DFT results

| compound | space group | system | functional | remark | result | expt. |
|---|---|---|---|---|---|---|
| Ca2AsCl | P3m1 | - | GGA-PBEsol | - | conduction-band effective mass 0.32 m_0 | - |
| Pt2VSi3 | Pmc21 | - | LDA (VWN) | - | density of electronic states g(E) within roughly 0.4 eV on either side of the Fermi level 0.322 states/eV per atom | - |
| GeSi2 | P-3m1 | (0001) biaxial strain, ε = +2% | HSE06@PBE | - | computed direct gap Eg,dir 1.378 eV | - |
| hcp Cu | P63/mmc | - | GFN1-xTB (tight binding) | - | average volume per atom 14.0 A^3/atom | Cu (Fm-3m): volume 11.81 Å³/atom (diffraction) |
| NiCo2Fe | P-6m2 | - | GGA-PBEsol | - | unit-cell edge length a 2.452 Å; c lattice constant 8.085 Å; theoretical density 9.168 g/cm3; mean distance to the closest neighbouring atom 2.448 Å | - |
| Sn3N4 | I-43d | - | GGA-PBE | - | average volume per atom 15.3 A^3/atom | - |
| Ge3Si7 | R3m | lattice fixed to that of Sn3Si7 | r²SCAN | - | mean distance to the closest neighbouring atom 2.492 Å; mean bond length between the Ge site and its 4 nearest neighbours 2.519 Å | - |
| InGa2N3 | P3m1 | +1.2% uniaxial strain along [1-100] | GGA-PBEsol | - | computed direct gap Eg,dir 0.386 eV | - |
| Ga3Cu3Se2STe3 | - | two-dimensional structure | GGA-PBE | doubtful | workfunction 4.87 eV | - |
| In2AsN | P-4m2 | -2% biaxial strain in the (001) plane | GGA-PBEsol | doubtful | density of electronic states g(E) within roughly 0.2 eV on either side of the Fermi level 0.205 states/eV per atom | - |
| Mn2SeTe | P-6m2 | (11-20) biaxial strain, ε = -1% | BLYP | doubtful | density of electronic states g(E) within roughly 0.2 eV on either side of the Fermi level 0.126 states/eV per atom | - |
| VSbO5 | Amm2 | +6.75% shear deformation between [001] and [010] | GW (G0W0@PBE) | - | computed energy band gap 2.04 eV | - |
| wurtzite-derived orthorhombic SnZnN2 | Pna21 | - | GGA-PBE | doubtful: the gap is so narrow that the bands may be crossed or inverted | computed direct gap Eg,dir 0.133 eV | - |
| Al5CuW2 | P4/mmm | (110) biaxial strain, ε = +0.8% | GGA-PBE | - | average volume per atom 15.0 A^3/atom | - |
| AlIn3Cu4O8 | P2/m | P = 6 GPa | WC | - | computed direct gap Eg,dir 0.673 eV | - |
| TaVO2Se2 | Cmmm | - | GGA-PBE | - | net magnetic moment μ 0.00 μ_B/atom | - |
| fluorite-type SnO2 | - | lattice fixed to that of ZrO2 | GGA-PBEsol | - | bulk modulus 221 GPa | unstrained SnO2 (cassiterite, P42/mnm): bulk modulus 200 GPa (isothermal) |
| Co3Ir | Pmm2 | - | GGA-PBEsol | - | average Fermi velocity 2.685 10⁵ m/s; maximum site-projected spin moment 1.750 Bohr magnetons | - |
| Zn2MgO3 | Imm2 | - | GGA-PBEsol | - | average volume per atom 11.8 A^3/atom | - |
| AsI3 | R-3 | P = 2 GPa | rev-vdW-DF2 | - | orientationally averaged effective hole mass (harmonic average) 0.710 m_0 | - |
| ScLuTa2O8 | P2 | +3% uniaxial strain along [001] | GGA-PBE | - | average volume per atom 12.6 A^3/atom | - |
| VLiNaF6 | P1 | - | r²SCAN | - | net magnetic moment μ 0.11 μ_B/atom | - |
| Ga5In3Se6S2 | P3m1 | - | rev-vdW-DF2 | - | formation energy -0.55 eV atom⁻¹ | - |
| CdSiCSe | P3m1 | - | GGA-PBEsol | - | formation energy 0.56 eV atom⁻¹ | - |